Simulation summary

CuGaTeS (space group No. 9) / HSE06 / calculated band gap 1.69 eV
NpPd7 (space group Fm-3m) / r2SCAN / calculated band gap 0.00 eV
CaCuIn$_{2}$ (space group No. 63) / PBEsol / calculated band gap 0.00 eV
Cd$_{3}$BeS$_{4}$ (space group No. 121) / DD-RSH-CAM with spin-orbit coupling / calculated band gap 3.26 eV
BaCu$_{2}$S$_{2}$ (space group No. 62) / DD-r2SCANH with spin-orbit coupling / calculated band gap 2.14 eV [experiment: band gap = 2.3 eV (α)]
BaAl2O(BO3)2 (space group R32) / HSE06 / calculated band gap 6.34 eV [experiment: optical gap = 6.19 eV]
Sr$_{3}$SbBO$_{3}$ (space group No. 194) / DD-r2SCANH with spin-orbit coupling / calculated band gap 3.44 eV
chalcopyrite silver aluminium selenide / HSE06 / calculated band gap 2.30 eV [experiment: band gap = 2.55 eV]
ordered Sr$_{0.25}$Ca$_{0.75}$O (space group No. 166) / DD-r2SCANH with spin-orbit coupling / calculated band gap 6.40 eV
LaAuO$_{2}$ (space group No. 166) / HSE06 / calculated band gap 3.76 eV
SrNiIn$_{4}$ (space group No. 63) / r2SCAN / calculated band gap 0.00 eV
SrMg$_{2}$UN$_{4}$ (space group No. 121) / HSE06 / calculated band gap 1.58 eV
La$_{2}$OSeF$_{2}$ (space group No. 166) / r2SCAN / calculated band gap 3.06 eV
Zn$_{3}$TeSe$_{2}$ (space group No. 9) / HSEsol / calculated band gap 2.17 eV
Mg2Zn3SeS4 (space group Cm) / HSE06 / calculated band gap 3.35 eV
Ca$_{3}$Nb$_{6}$O$_{11}$ (space group No. 164) / DD-RSH-CAM with spin-orbit coupling / calculated band gap 1.72 eV
La$_{2}$SbN (space group No. 129) / HSE06 (remark: without spin-orbit coupling) / calculated band gap 0.13 eV
ZnInAsSe (space group No. 160) / HSE06 / calculated band gap 0.95 eV
AuSbSe (space group Pca21) / HSE06 / calculated band gap 0.72 eV
defect chalcopyrite HgAl$_{2}$Te$_{4}$ / HSE06 / calculated band gap 1.96 eV
Cu$_{2}$MnSiS$_{4}$ (space group No. 82) / HSE06 / calculated band gap 2.78 eV
Zr$_{3}$Te$_{4}$S$_{2}$ (space group No. 12) / HSE06 / calculated band gap 0.00 eV
Al$_{17}$O$_{21}$N$_{3}$ (space group No. 1) / HSE06 / calculated band gap 5.91 eV
Cd4Te3S (space group R3m) / HSE06 / calculated band gap 1.06 eV